Simulation summary

cubic SrGeO3 | r²SCAN+rVV10 | unit-cell parameter a: 3.793 Å
cubic GaV4S8 | r²SCAN+D4 | unit-cell parameter a: 9.660 Å; vs experiment: a = 9.661 Å (300 K, X-ray powder diffraction)
α-CdSO4 | revTPSS | unit-cell parameter a: 6.591 Å | b-axis lattice constant: 4.760 Å | c-axis lattice parameter: 4.787 Å; vs experiment: a = 6.558, b = 4.698, c = 4.719 Å (diffraction, on the paper's own axes)
cubic Sc2O3 [Ia-3, cubic] | B3LYP | unit-cell parameter a: 9.895 Å; vs experiment: a = 9.845 Å (cubic)
rock-salt RbBr [Fm-3m] | PBE0 | unit-cell parameter a: 6.970 Å; vs experiment: a = 6.889 Å (fcc, 298 K)
alpha-SnO [P4/nmm] | r²SCAN+rVV10 | unit-cell parameter a: 3.794 Å | c-axis lattice parameter: 4.767 Å; vs experiment: a = 3.802, c = 4.836 Å (litharge type (B10), 299 K)
BaGd2ZnO5 [Pnma, orthorhombic] | revPBE+D3 | unit-cell parameter a: 12.462 Å | b-axis lattice constant: 5.766 Å | c-axis lattice parameter: 7.148 Å; vs experiment: a = 12.494, b = 5.774, c = 7.157 Å (diffraction, on the paper's own axes)
YNi2B2C [I4/mmm] | r²SCAN+rVV10 | unit-cell parameter a: 3.511 Å | c-axis lattice parameter: 10.385 Å; vs experiment: a = 3.526 Å (298 K)
rock-salt ThC [Fm-3m] | HSE06 | unit-cell parameter a: 5.353 Å; vs experiment: a = 5.346 Å (fcc)
full-Heusler Ni2TiIn | r²SCAN+D3 | unit-cell parameter a: 6.033 Å; vs experiment: a = 6.099 Å (Cu2MnAl type)
tetragonal Ru2Ge3 | PBEsol | unit-cell parameter a: 5.711 Å | c-axis lattice parameter: 9.228 Å; vs experiment: a = 5.67, c = 9.184 Å (diffraction)
hexagonal P4O10 [R3c, rhombohedral] | PBE0 | unit-cell parameter a: 11.313 Å | c-axis lattice parameter: 13.855 Å; vs experiment: a = 10.31, c = 13.3 Å (metastable rhombohedral, hexagonal axes)
antifluorite Mg2Sn | BLYP | unit-cell parameter a: 6.883 Å; vs experiment: a = 6.75 Å (antifluorite)
ZnAs2 [P21/c, monoclinic] | r²SCAN+D4 | unit-cell parameter a: 9.239 Å | b-axis lattice constant: 7.653 Å | c-axis lattice parameter: 7.980 Å | β: 102.48 deg; vs experiment: a = 9.287, b = 7.691, c = 8.01 Å (X-ray diffraction, on the paper's own axes)
wurtz-kesterite Li2ZnSnSe4 | HSE06+D3 | unit-cell parameter a: 6.610 Å | b-axis lattice constant: 6.944 Å | c-axis lattice parameter: 10.495 Å | β: 128.94 deg; vs experiment: a = 6.685, b = 7.03 Å (single crystal, 296 K, single-crystal X-ray diffraction, on the paper's own axes)
C14 YOs2 [P63/mmc, hexagonal] | vdW-DF3-opt2 | unit-cell parameter a: 5.283 Å | c-axis lattice parameter: 8.841 Å; vs experiment: a = 5.307, c = 8.79 Å (hexagonal Laves C14, MgZn2-type, 300 K, powder XRD)